Simulation summary

NaAuC2 (#12) was studied in MACE-MPA-0 (machine-learned potential), where its V/N equals 18.4 A^3/atom.
Within r²SCAN+SOC, SnO2 (#61) is found to have a V/N of 12.6 A^3/atom. Experiment gives SnO2 (P42/mnm) a volume of 11.91 Å³/atom (diffraction).